According to HSE06, hexagonal delafossite ScCuO2 (under uniaxial strain of +1.5% in the [0001] direction) has a computed Eg^dir of 3.794 eV, an E(ε) − E(0) of 2.753 meV atom⁻¹ and a uniaxial normal stress (compression negative) of 4.775 GPa. When unstrained ScCuO2 (3-layer polytype, R-3m) is measured, the optical gap is 3.88 eV (powder, UV-vis absorption spectra).

At the r²SCAN level, α-Sr2VO4 (+1.5% isotropic strain within the (001) plane) shows a magnetic moment per atom of 0.1 μB/atom.

At the AM05 level, tetragonal Cr5Ir (#123) (-1.5% isotropic strain within the (001) plane) (remark: doubtful) shows a magnetic moment per atom of 0.0 μB/atom.

According to PBEsol+DMFT, tetragonal CoPt2Pd2 (#139) (15 GPa) has a maximum dynamically screened moment of a d shell in the paramagnetic state of 1.144 Bohr magnetons, a max. d-shell μ_inst of 1.740 Bohr magnetons and a mass enhancement factor of 1.840.

At the r²SCAN level, Hg7S2Te5 (R3m) shows a volume per atom of 33 Å^3/atom.

According to rev-vdW-DF2, monoclinic MnSnS4 (#10) (ferromagnetic) has a computed energy band gap of 0.0 eV.

According to PBEsol, tetragonal Be2SnGeAs4 (#82) has a volume per atom of 21 Å^3/atom.

At the r²SCAN+SOC level, Ruddlesden-Popper Ba2ZrO4 (#139) shows a computed energy band gap of 3.6 eV.

According to HSE06+BSE, Sc2AlNbO7 (Cm) has a binding energy E_bind of the lowest momentum-direct exciton of 1.464 eV, an energy of the first bright exciton of 4.447 eV, an onset energy of strong light absorption (abs. coeff. 10/μm) of 4.894 eV, a reflectance (589 nm) of 10.88 % and a refractive index at 589 nm of 1.985.

At the r²SCAN level, orthorhombic tin dioxide (#61) (remark: doubtful) shows a directionally averaged hole effective mass (harmonic mean) of 2.812 m₀.

At the r²SCAN level, SrZrO3 (Cmcm) shows a volume per atom of 14 Å^3/atom. In the lab, SrZrO3 (Pnma) shows a volume of 13.79 Å³/atom (diffraction).

At the GW (G0W0@r²SCAN) level, orthorhombic sulfur dioxide (#41) (0.5 GPa) shows a computed energy band gap of 6.7 eV.

At the DSH level, rhombohedral CsSrCaO6Cl (#146) shows a computed energy band gap of 5.4 eV.

According to rev-vdW-DF2, monoclinic W2Mo2S2Te5Se (#8) has a directionally averaged hole effective mass (harmonic mean) of 1.371 m₀.

At the r²SCAN level, monoclinic Fe3Au5 (#10) (remark: not the ground state) shows a N(E) within ~0.4 eV of EF of 0.655 states/eV per atom and a largest local spin magnetic moment μ_spin of 3.325 Bohr magnetons.

According to HSE06, tetragonal Ru2NiGeSi2 (#123) has a computed energy band gap of 0.0 eV.